Q: What does r2SCAN meta-GGA give for HgZnSe2 (P3m1)?
A: The formation energy is -0.51 eV/atom.

Q: What does r2SCAN meta-GGA give for FeGeO<sub>3</sub> clinopyroxene?
A: The calculated E<sub>CBM</sub> − E<sub>VBM</sub> over the mesh k-points only (may exceed the true E<sub>g</sub>, taken as 0 if below 0.1 eV) is 0.00 eV.

Q: What does HSE06 hybrid DFT give for wurtzite InP (P6<sub>3</sub>mc)?
A: The calculated VBM–CBM gap is 1.28 eV.
In experiments on InP (P63mc), the band gap is 1.42 eV (nanostructure, 300 K, photoluminescence).

Task: estimate the DFT (PBEsol) result for NbNaO<sub>2</sub>S (P4/mmm) (at 20 GPa).
Answer: relative volume change -10.66 %

Q: What does r2SCAN meta-GGA give for GeTiO<sub>4</sub> (Cmmm) (on the lattice of GeSiO4)?
A: The electron effective mass m* is 0.74 m₀.

Task: estimate the r2SCAN meta-GGA result for ordered In<sub>0.5</sub>Ga<sub>0.5</sub>S<sub>0.5</sub>Te<sub>0.5</sub> (Fmmm).
Answer: average volume per atom 27.8 Å³/atom

Task: estimate the DFT-LDA result for CdCsI<sub>2</sub>Br (Pmmm) (+2.4% uniaxial strain along [010]).
Answer: lowest zone-center optical phonon frequency (negative if imaginary) 26.71 cm⁻¹

Task: estimate the r2SCAN+D3(BJ) result for Hf<sub>2</sub>CSe<sub>2</sub> (I4/mmm) (on the lattice of Hf2CS2).
Answer: average nearest-neighbour interatomic distance 2.399 angstrom and mean distance between the selenium site and the 4 closest atoms 2.756 angstrom

Task: estimate the DFT-LDA result for Sn<sub>3</sub>CdO<sub>4</sub> (P4mm).
Answer: electron effective mass m* 0.94 m₀

Q: What does DFT (PBEsol) give for AlGa<sub>2</sub>In<sub>3</sub>AsN<sub>5</sub> (P3m1) (at 4 GPa)?
A: The lattice parameter a is 3.411 angstrom, the cell length c is 34.62 angstrom, the crystallographic density D<sub>x</sub> is 6.242 g cm⁻³, the average nearest-neighbour interatomic distance is 2.032 angstrom, the min. Al–1NN distance is 1.828 angstrom and the first-shell Al bond distance (max.) is 2.031 angstrom.

Q: What does HSE06@PBE give for MgZn5O6 (P3m1)?
A: The calculated VBM–CBM gap is 2.90 eV.

Q: What does rev-vdW-DF2 give for TaWS4 (P-6m2)?
A: The formation energy is -1.07 eV/atom.

Q: What does DFT (PBEsol) give for Ti3BC2 (I4/mmm) (at 16 GPa)?
A: The electronic DOS in a window of about ±0.2 eV centered on the Fermi energy is 0.266 states/eV per atom.

Q: What does PET-OMat-S (machine-learned potential) give for FeCo2Ni3 (C2/m) (at 20 GPa)?
A: The average volume per atom is 9.9 Å³/atom.

Task: estimate the PET-OMat-S (machine-learned potential) result for Cu<sub>3</sub>Co<sub>3</sub>La<sub>2</sub> (Pmmm) (-2.4% biaxial strain in the (001) plane).
Answer: average volume per atom 15.6 Å³/atom

Q: What does rVV10 give for TiHfN (Cmmm) (+3% biaxial strain in the (001) plane, other dimensions held)?
A: The calculated VBM–CBM gap is 0.00 eV.

Task: estimate the GW (G₀W₀@PBE) result for LiScS2 (P-6m2).
Answer: calculated VBM–CBM gap 2.53 eV

Q: What does DFT-LDA give for hexagonal antiperovskite Ba<sub>3</sub>NaN?
A: The average volume per atom is 37.3 Å³/atom.

Task: estimate the MACE-MPA-0 (machine-learned potential) result for Ni<sub>7</sub>PtSi<sub>8</sub> (Cm) (+1.5% uniaxial strain along [010]).
Answer: total energy per atom referenced to zero strain 0.503 meV per atom and uniaxial tensile stress (negative in compression) 0.864 GPa

Q: What does DFT (PBE) give for Sc<sub>2</sub>LuTiO<sub>6</sub> (R32)?
A: The average volume per atom is 12.4 Å³/atom.

Q: What does DFT (PBEsol) give for ordered W<sub>0.5</sub>Mo<sub>0.5</sub>O<sub>3</sub> (P4cc) (+2% biaxial strain in the (110) plane, other dimensions held) (remark: doubtful)?
A: The electron effective mass m* is 0.24 m₀.

Task: estimate the r2SCAN meta-GGA result for Sn<sub>2</sub>InAg (P-6m2).
Answer: average volume per atom 26.0 Å³/atom

Q: What does DFT (PBEsol) give for CrHfN<sub>2</sub> (P-6m2) (remark: doubtful)?
A: The electronic DOS in a window of about ±0.2 eV centered on the Fermi energy is 0.402 states/eV per atom.

Task: estimate the DFT (PBEsol) result for NiCo<sub>3</sub>Ru<sub>4</sub> (P4/mmm) (on the lattice of Fe4Co3Ni).
Answer: magnetic moment 0.57 μ_B/atom